Calculated properties

compound; space group; case; theory; remark; result; lab value
orthorhombic HfTi3C4; Cmce; -; PBEsol; -; "density of states within about 0.4 eV of the Fermi level 0.264 states/eV per atom; energy of mixing from TiC and HfC in the P63/mmc structure 35.39 meV/atom"; -
monoclinic Nb6O; C2/m; C-for-O substitution, substitution level 1/4; PBEsol; -; density of states within about 0.4 eV of the Fermi level 0.749 states/eV per atom; -
orthorhombic FePd3Cu(100) surface; Cmcm; d_slab = 7.8 Å; r²SCAN; -; surface energy 1.81 J/m²; -
tetragonal Ba2CuWO6; I4/mmm; neutral O monovacancy (6-fold site), 30-atom simulation cell; PBEsol; -; "density of states within about 0.4 eV of the Fermi level 0.098 states/eV per atom; spin polarisation near the Fermi level -58.30 %; net spin moment of the cell 0.997 μB; largest spin moment on one atom 0.354 μB"; -
monoclinic CoPt2Ge4; C2/m; -; SevenNet-l3i5 (machine-learned potential); -; bulk modulus 127 GPa; -
cubic Ni2GeO4; Fd-3m; Co-for-Ge substitution, substitution level 1/8; r²SCAN; doubtful: the run may have ended in a false, metastable or unconverged electronic or spin state; substitution energy 3.18 eV; -
Pt2NiAg; R-3m; -; BEEF-vdW; doubtful: it includes the strain energy of another functional's geometry; formation energy -0.01 eV per atom; -
monoclinic Cu2HfS3; P2_1/m; -; r²SCAN; -; formation energy -1.05 eV per atom; -
monoclinic BiSb3S2Te4; Pm; 2D sheet, 1-layer-thick film; rev-vdW-DF2; doubtful; ionization energy 5.26 eV; -
hexagonal ZrNiGa; P-62m; Y-for-Zr substitution, substitution level 1/9; r²SCAN; -; density of states within about 0.4 eV of the Fermi level 0.414 states/eV per atom; -
MoP; Pnma; -; r²SCAN; -; calculated band gap 0.00 eV; MoP (P-6m2): band gap = 0 eV (a metal, no gap)
tetragonal CaNiGa6; P4/mmm; Al-for-Ga substitution (9-fold site), substitution level 1/24; r²SCAN; -; density of states within about 0.4 eV of the Fermi level 0.258 states/eV per atom; -
orthorhombic Ga5P2AsSb2; Imm2; -; PBEsol; without LO-TO splitting; highest zone-center phonon 340 cm⁻¹; -
monoclinic Ba2GeSe4; P2_1/m; Pb-for-Ge substitution, substitution level 1/4; LDA; doubtful: it includes the strain energy of another functional's geometry; substitution energy 1.24 eV; -
Rh2O3(II)-type Al2O3; -; P-for-Al substitution, substitution level 1/16; r²SCAN; -; substitution energy 6.68 eV; -
orthorhombic Hf2TaGe6(001) surface; C222; d_slab = 6.9 Å; r²SCAN; -; "mean distance to the nearest neighbour 2.722 Å; distance between the film's outermost nuclei 4.693 Å; shortest distance between two atoms 2.701 Å"; -
hexagonal Cs2AgAuTe2(11-20) surface; P-6m2; d_slab = 9.5 Å; HSE06; -; calculated band gap 2.56 eV; -
monoclinic HfGeO4; C2/c; Rh-for-Ge substitution, substitution level 1/4; r²SCAN; -; "lattice constant a 7.086 Å; lattice constant b 10.41 Å; lattice constant c 4.966 Å; mean distance from the doped site to its 4 nearest neighbours 1.937 Å; change in volume per atom 1.080 %"; -
tetragonal ScHfSb; P4/nmm; neutral Ar interstitial, 24-atom simulation cell; r²SCAN; -; largest shift of a host atom 0.195 Å; -
monoclinic RbZnInAs2(100) surface; C2/m; d_slab = 13.5 Å; PBEsol; -; electron affinity 3.43 eV; -
rhombohedral RbScTe2(11-20) surface; R-3m; d_slab = 6.4 Å; HSE06; -; "mean distance to the nearest neighbour 3.029 Å; distance between the film's outermost nuclei 5.414 Å; shortest distance between two atoms 2.754 Å"; -
tetragonal Ca2Rh; I4/mcm; neutral Rh monovacancy, 24-atom simulation cell; r²SCAN; -; density of states within about 0.4 eV of the Fermi level 0.549 states/eV per atom; -
tetragonal RuCu2Al3; P4/mmm; neutral Al monovacancy (8-fold site), 24-atom cell, chemical potentials of the pure elements; vdW-DF3-opt2; doubtful: it includes the strain energy of another functional's geometry; formation energy 1.28 eV; -
orthorhombic Ti2TaRuAl4; Pmm2; neutral Al monovacancy (site 1 of 4), 32-atom cell, chemical potentials of the pure elements; HSE06; doubtful: it includes the strain energy of another functional's geometry; formation energy 2.80 eV; -